indium phosphide (InP) | PBEsol | mean phonon thermal conductivity κ_ph at a temperature of 300 K 66.43 W/m·K | directionally averaged lattice thermal conductivity at 300 K without isotope scattering 67.15 W/m·K [expt.: thermal conductivity = 68 W/(m K) (300 K, handbook value)]
magnesium silicon nitride (MgSiN2) [R3m] | PET-OMat-S (machine-learned potential) | mean phonon thermal conductivity κ_ph at a temperature of 300 K 51.00 W/m·K | in-plane (⊥ c) lattice thermal conductivity at 300 K 56.44 W/m·K | κ_L along the c axis at 300 K 40.10 W/m·K | directionally averaged lattice thermal conductivity at 300 K without isotope scattering 54.05 W/m·K [expt.: MgSiN2 (Pna21): thermal conductivity = 21.9 W/(m K) (ceramic), thermal conductivity = 23 W/(m K) (ceramic, 300 K)]